Simulation summary

At the DFT-PBEsol level, TaVP2O10 (P4mm) (remark: doubtful: the cell and its end members may not have kept one structure) shows an excess enthalpy over a mechanical mixture of P4/nmm TaPO$_5$ and P4/nmm VPO$_5$ of 18.11 meV per atom.
According to vdW-DF2, the $\mathrm{Cu_{Pd}}$[0] defect (site 1 of 2) in RhPd$_4$Cu$_5$ (P4/mmm, No. 123) (supercell of 40 atoms) has a N(E) within ~0.4 eV of E$_F$ of 0.958 states/eV per atom, a spin polarization around the Fermi energy of -11.19 %, a total magnetization of the cell of 4.069 μ_B and a maximum spin magnetic moment on a single atom of 0.718 μ_B.
At the MACE-MPA-0+D3(BJ) (machine-learned potential) level, the $\mathrm{Se_{Te}}$[0] defect (site 2 of 3) in Ga$_8$Te$_3$Se$_5$ (Pm, No. 6) (32-atom supercell, referenced to the pure elements) shows a defect formation enthalpy ΔH$_f$ of -0.68 eV.
According to optB88-vdW, the $\mathrm{V_{Si}}$[0] defect (site 4 of 8) in SnGe$_5$Si$_8$ (Cm, No. 8) (supercell of 42 atoms) (remark: doubtful) has a total magnetization of the cell of 0.242 μ_B and a maximum spin magnetic moment on a single atom of 0.042 μ_B.
According to DFT-r2SCAN, the (11-20) surface of TiVMo2N4 (P3m1) (4.2 Å film) has a mean nearest-neighbor separation of 1.994 Å, a distance between the top and bottom atomic planes of the slab of 2.733 Å and a shortest nearest-neighbor distance of 1.905 Å.
According to HISS, the (11-20) surface of RbLi2BiCl6 (R-3) (9.9 Å film) has an ionization energy of 8.20 eV.
At the mBEEF level, a (110)-oriented VNi$_2$Zn surface (P4/mmm, No. 123) (t$_{film}$ = 7.2 Å) shows a N(E) within ~0.2 eV of E$_F$ of 0.904 states/eV per atom.
According to r2SCAN+D3(BJ)-ATM, a (001)-oriented RbAu$_2$PSe$_4$ surface (I222, No. 23) (t$_{film}$ = 13.1 Å) has an ionization energy of 5.34 eV.
At the PBEsol+D3(BJ) level, a two-dimensional (2D) nanosheet of TeP$_2$O$_6$F$_2$ (P$\bar{3}$, No. 147) (2-layer stack) shows an E$_{vac}$ − E$_{CBM}$ of 3.30 eV.
According to DFT-HSE06, Mn substituting for Co in NbIrCo4 (F-43m) (1 in 16) (remark: doubtful: the run may have ended in a false, metastable or unconverged electronic or spin state) has a ΔE$_{sub}$ of -0.80 eV.
At the DFT-HSE06 level, the $\mathrm{Sn_{Ga}}$ defect (4-fold site) in Ba$_6$Ga$_5$N (R$\bar{3}$c, No. 167) (substituted fraction x = 1/10) shows a ΔE$_{sub}$ of -0.35 eV.
At the HSE12 level, a (110)-oriented Zr$_5$In$_3$ surface (Fmmm, No. 69) (t$_{film}$ = 7.6 Å) shows a calculated bandgap of 0.00 eV.
At the DFT (LDA) level, TiIrCuAl (F-43m) (remark: doubtful: it includes the strain energy of another functional's geometry) shows a formation energy per atom of -0.64 eV/atom.
At the PET-OMAD-S (machine-learned potential) level, the $\mathrm{Cd_{Mg}}$ defect (next to 4 Ir and 10 Mg) in Mg$_6$Ir$_2$Ag (P$\bar{3}$m1, No. 164) (substituted fraction x = 1/24) shows a ΔE$_{sub}$ of 0.07 eV.
According to DFT-HSE06, a (100)-cut slab of AuCu$_2$In$_4$ (slab thickness of about 11 Å, indexed in the ordered cell, In atoms nearest the surface replaced with Sn) has a calculated bandgap of 0.00 eV.
According to PET-OMAD-S (machine-learned potential), TlCdBr$_3$ (Pnma, No. 62) has a volume of 29.1 Å³/atom. Measurements on it find a volume of 29.86 Å³/atom (diffraction).
According to SevenNet-l3i5 (machine-learned potential), a (10$\bar{1}$0)-oriented NbCo surface (P6$_3$/mmc, No. 194) (t$_{film}$ = 8.6 Å) has an E$_{surf}$ of 2.04 J/m^2.
According to r2SCAN-L, ThOsSi$_3$ (I4mm, No. 107) has a N(E) within ~0.4 eV of E$_F$ of 0.356 states/eV per atom.
According to DFT-r2SCAN, Cd$_2$SnGeAs$_4$ (P$\bar{4}$2m, No. 111) has a N(E) within ~0.4 eV of E$_F$ of 0.148 states/eV per atom and an excess enthalpy over a mechanical mixture of P$\bar{4}$m2 CdGeAs$_2$ and P$\bar{4}$m2 CdSnAs$_2$ of 2.164 meV per atom.
According to DFT-r2SCAN, a (10$\bar{1}$0)-oriented ScGaAl$_2$O$_6$ surface (P$\bar{3}$m1, No. 164) (t$_{film}$ = 8.2 Å) has a mean nearest-neighbor separation of 1.857 Å, a distance between the top and bottom atomic planes of the slab of 7.699 Å and a shortest nearest-neighbor distance of 1.722 Å.
At the DFT-HSE06 level, a (110)-oriented Cu$_2$SnS$_2$Se surface (Cmc2$_1$, No. 36) (t$_{film}$ = 17.3 Å) shows a calculated bandgap of 0.61 eV.
At the r2SCAN+rVV10 level, a (100)-oriented lanthanum vanadate surface (P4/nbm, No. 125) (t$_{film}$ = 5.7 Å) shows an E$_{vac}$ − E$_{CBM}$ of 3.66 eV.
According to HSE12, a (110)-oriented chalcopyrite BeGeN$_2$ surface (t$_{film}$ = 7.4 Å) has an ionization energy of 6.88 eV.
At the DFT-HSE06 level, TaNb$_7$As$_3$P$_5$ (C2, No. 5) shows a calculated highest occupied to lowest unoccupied eigenvalue gap of 0.000 eV.
According to MACE-MPA-0 (machine-learned potential), a (010)-oriented MoNiB$_2$ surface (P2$_1$/m, No. 11) (t$_{film}$ = 12.1 Å) has an E$_{surf}$ of 3.21 J/m^2.
At the DFT-PBEsol level, the $\mathrm{O_{S}}$ defect (site 2 of 3) in Sr$_2$Hf$_3$S$_8$ (C2/m, No. 12) (substituted fraction x = 1/16) shows a ΔE$_{sub}$ of -2.38 eV.
At the rVV10 level, a two-dimensional (2D) nanosheet of InGa$_3$Se$_4$ (P2/m, No. 10) (1L) (remark: doubtful) shows an E$_{vac}$ − E$_{CBM}$ of 4.56 eV.
According to DFT-HSE06, the $\mathrm{v_{Cl}}$[0] defect in CsCrVCl$_6$ (P312, No. 149) (27-atom supercell, referenced to the pure elements) (remark: doubtful: it includes the strain energy of another functional's geometry) has a defect formation enthalpy ΔH$_f$ of 2.24 eV.
According to DFT-r2SCAN, the $\mathrm{In_{Al}}$ defect in LaPd$_2$Al$_3$ (P6/mmm, No. 191) (16.7% In-doped) has a N(E) within ~0.4 eV of E$_F$ of 0.445 states/eV per atom.
At the EAM (force field) level, the (100) surface of W6Ag (C2/m) (9.4 Å film) shows an E$_{surf}$ of 3.05 J/m^2.
According to r2SCAN+rVV10, the $\mathrm{Nb_{Sn}}$ defect in stannite Cu$_2$HgSnSe$_4$ (I$\bar{4}$2m, No. 121) (substituted fraction x = 1/4) (remark: doubtful: the moment doesn't fit the electron count, so bands are partly filled on this k-mesh) has a total magnetization of the cell of 0.556 μ_B and a maximum spin magnetic moment on a single atom of 0.359 μ_B.
At the r2SCAN+D3(BJ)-ATM level, the $\mathrm{V_{Se}}$[0] defect (5-fold site) in CaLa$_2$Se$_4$ (P2/m, No. 10) (supercell of 28 atoms) (remark: doubtful: the moment doesn't fit the electron count, so bands are partly filled on this k-mesh) shows a calculated largest eigenvalue gap in the neighborhood of the Fermi level of 0.863 eV and a calculated highest occupied to lowest unoccupied eigenvalue gap of 0.000 eV.